Calculated properties

Sr₄PtO₆ (No. 167) by SevenNet-l3i5 (machine-learned potential) -> enthalpy of formation -2.24 eV atom⁻¹
B1 LaN by PET-OMat-S (machine-learned potential) -> average volume per atom 18.7 Å³/atom; vs experiment: volume 18.62 Å³/atom (diffraction)
Mg₃Hg₂ZnSe₆ (No. 156) by PBE -> second-order elastic constant C13 30.91 GPa, second-order elastic constant C33 76.92 GPa, second-order elastic constant C44 13.42 GPa
ilmenite-type KSbO₃ by r2SCAN -> electron band mass 0.45 m0
HfNbIr₂O₈ (No. 12), uniaxial strain ∥ [001]: +1% by SevenNet-0 (machine-learned potential) -> average volume per atom 11.9 Å³/atom
PdAu (R-3m), +1.2% biaxial strain in the (10-10) plane by revPBE -> electronic density of states near the Fermi level (within about 0.2 eV) 0.627 states/eV per atom, average v_F 5.209 10⁵ m/s
GeSiO4 (C2) by MACE-MPA-0 (machine-learned potential) -> average volume per atom 16.5 Å³/atom
IrNi₅Cu₂Al₈ (No. 65), under biaxial strain of +2% in the (001) plane by PBEsol -> electronic density of states near the Fermi level (within about 0.4 eV) 0.366 states/eV per atom, E(ε) − E(0) 9.385 meV/atom, mean in-plane stress σ_∥ (positive = tensile) 5.871 GPa
Ge3Si (Cm), +1.5% biaxial strain in the (001) plane by PBEsol -> E(ε) − E(0) 4.554 meV/atom, mean in-plane stress σ_∥ (positive = tensile) 2.194 GPa
Cd₃Ga₂SnO₈ (No. 8), under biaxial strain of +2.4% in the (001) plane by r2SCAN+rVV10 (remark: doubtful) -> hole conductivity effective mass (directional harmonic mean) 1.665 m0
GaBAs₂ (No. 160), under biaxial strain of -1% in the (101̄0) plane by PBEsol -> average volume per atom 17.9 Å³/atom
Al₈AsP₃Sb₄ (No. 160) by PBEsol -> cell parameter a 8.252 Å, unit-cell edge length c 20.32 Å, theoretical density 3.619 g cm⁻³, mean nearest-neighbour distance 2.461 Å, shortest P–X distance (X in the first shell) 2.380 Å, first-shell P bond distance (max.) 2.479 Å
MgCdSSe (No. 25), under biaxial strain of -3% in the (001) plane by HSE06 -> calculated minimum direct band gap 2.662 eV
FePtNi2 (Pmmm) by WC -> net magnetization 1.14 Bohr magnetons per atom
LiBr, freestanding sheet by HSE06 -> calculated band gap 6.48 eV
BiSbSe₃ (No. 8) by PBE+D3(BJ) -> cell parameter a 14.61 Å, length of lattice vector b 4.002 Å, unit-cell edge length c 9.174 Å, theoretical density 7.045 g cm⁻³, mean nearest-neighbour distance 2.721 Å, cell angle beta (conventional cell) 93.84 °
Sn₃SiO₈ (No. 148), uniaxial strain ∥ [112̄0]: +1% by r2SCAN -> E(ε) − E(0) 1.015 meV/atom, uniaxial stress σ (positive in tension) 3.462 GPa
Ba₂ZrPbO₆ (No. 123), (001) biaxial strain, ε_∥ = +2.4%, ε_⊥ = 0 by PBEsol (remark: doubtful) -> hole conductivity effective mass (directional harmonic mean) 1.482 m0
Ga4Se3S (P3m1) by HSE06@PBE -> calculated band gap 1.69 eV
SiIn (No. 225) by PET-MAD-S 1.6 (machine-learned potential) -> total energy with respect to the I4̄m2 structure 15.36 meV/atom
Ti3Mo3CN5 (P3m1) by LDA -> electronic density of states near the Fermi level (within about 0.4 eV) 0.495 states/eV per atom
In₂AlGaAs₄ (No. 6), under biaxial strain of +2.25% in the (010) plane by PBE -> E(ε) − E(0) 8.492 meV/atom, mean in-plane stress σ_∥ (positive = tensile) 2.401 GPa
PbGeSeTe (No. 123) by PBEsol -> enthalpy of formation -0.17 eV atom⁻¹
Zn₂SSe (No. 156), at a pressure of 2 GPa by PBE -> cell parameter a 3.908 Å, unit-cell edge length c 12.81 Å, theoretical density 4.738 g cm⁻³, mean nearest-neighbour distance 2.375 Å, shortest Se–X distance (X in the first shell) 2.424 Å, first-shell Se bond distance (max.) 2.462 Å